{"compound": "Sn6C5Ge", "space_group": "P3m1", "system": "B_C defect (site 5 of 5), 1 in 15", "method": "r2SCAN meta-GGA", "remark": "doubtful: it includes the strain energy of another functional's geometry", "substitution energy [eV]": -1.07}
{"compound": "SnSi5", "space_group": "P3m1", "system": "(11-20) surface plane, 4.0 Å film, hydrogen-capped", "method": "HSE06@PBE", "calculated smallest direct gap [eV]": 2.742}
{"compound": "InCu3O2", "space_group": "R-3m", "system": "(0001) surface plane, 6.5 Å film", "method": "DFT (PBEsol)", "electron affinity [eV]": 3.90}
{"compound": "Na3LiGa4S8", "space_group": "P-4", "method": "HSE06@PBE", "calculated band gap [eV]": 3.73}
{"compound": "FeNiB", "space_group": "Fmmm", "method": "WC", "density of states within about 0.2 eV of the Fermi level [states/eV per atom]": 0.860, "spin polarisation near the Fermi level [%]": -7.03, "largest spin moment on one atom [μB]": 1.542}
{"compound": "Hf2TiVO8", "space_group": "P1", "system": "neutral Vac_Hf defect (site 1 of 2), 36-atom cell", "method": "r2SCAN meta-GGA", "net spin moment of the cell [μB]": 1}
{"compound": "CoNiGeSi", "space_group": "P21", "system": "(001) surface plane, 9.2 Å film", "method": "DFT-LDA", "calculated band gap [eV]": 0.00}
{"compound": "AlIn5N6", "space_group": "P31m", "system": "(10-10) surface plane, 5.3 Å film", "method": "DFT (PBE)", "mean distance to the nearest neighbour [Å]": 2.030, "distance between the film's outermost nuclei [Å]": 3.727, "shortest distance between two atoms [Å]": 1.928}
{"compound": "NaO3Cl", "space_group": "P21/m", "system": "(001) surface plane, 18.7 Å film", "method": "DFT (PBEsol)", "ionization potential [eV]": 6.76}
{"compound": "Sc2InN3", "space_group": "P21/m", "system": "(100) surface plane, 5.5 Å film", "method": "DFT (PBEsol)", "work function [eV]": 5.27}
{"compound": "KLuF4", "space_group": "R-3m", "system": "(11-20) surface, 3.9 Å film", "method": "DFT (PBEsol)", "remark": "doubtful", "calculated smallest direct gap [eV]": 5.828}
{"compound": "SnSSe", "space_group": "P21/m", "system": "sheet, 2 layers", "method": "PBE+rVV10L", "calculated band gap [eV]": 0.80, "measured": "SnSSe (alloy, P-3m1): band gap 1.59 eV (nanostructure, diffuse reflectance)"}
{"compound": "B1 CdSe", "method": "r2SCAN meta-GGA", "remark": "doubtful: so small a gap may close between the k-points", "calculated band gap [eV]": 0.03, "measured": "CdSe (α, P63mc): band gap 1.74 eV (298 K)"}
{"compound": "Cu2MnSn", "space_group": "Cmcm", "system": "(001) surface plane, 8.6 Å film", "method": "WC", "work function [eV]": 4.31}
{"compound": "ordered Hf0.5Zr0.5O2", "space_group": "Cmmm", "system": "(100) surface plane, 13.7 Å film", "method": "HSE06@PBE", "ionization potential [eV]": 8.59}
{"compound": "Zr2TaNbN4", "space_group": "Pmm2", "system": "Sc substituting for Zr (site 1 of 2), 12.5% Sc", "method": "DFT (PBEsol)", "density of states within about 0.4 eV of the Fermi level [states/eV per atom]": 0.341}
{"compound": "GaAlSeS2", "space_group": "Cm", "method": "DFT (PBEsol)", "remark": "doubtful", "hole mass (harmonic mean over directions) [m_e]": 0.870}
{"compound": "SnPtS2Se2", "space_group": "P3m1", "system": "P substituting for Se (site 1 of 4), 1 in 12", "method": "r2SCAN+D3(BJ)", "net spin moment of the cell [μB]": 0.991, "largest spin moment on one atom [μB]": 0.207}
{"compound": "Fe2CoNi", "space_group": "Pmmm", "system": "(110) surface plane, 8.2 Å film", "method": "DFT (PBE)", "work function [eV]": 4.83}
{"compound": "Ag3Cu3AlSn", "space_group": "Pm", "method": "r2SCAN+SOC", "density of states within about 0.4 eV of the Fermi level [states/eV per atom]": 0.269}
{"compound": "CoNiSi4", "space_group": "R-3m", "system": "neutral Co_Ni defect, 48-atom cell, from the pure elements", "method": "SevenNet-l3i5 (machine-learned potential)", "formation energy [eV]": -0.45}
{"compound": "Al3AsSb2", "space_group": "P-4m2", "system": "neutral V_Sb defect (site 3 of 3), 24-atom cell, from the pure elements", "method": "MACE-MPA-0 (machine-learned potential)", "formation energy [eV]": 2.98}
{"compound": "CdI2-type FeBr2", "space_group": "P-3m1", "system": "sheet, 1 layer", "method": "DFT-LDA", "cleavage energy [J/m2]": 0.22}
{"compound": "Ga5AlAs6", "space_group": "R3", "system": "neutral As-on-Al antisite, 48-atom cell, from the pure elements", "method": "PBE+D3(BJ)", "remark": "doubtful: it includes the strain energy of another functional's geometry", "formation energy [eV]": 2.09}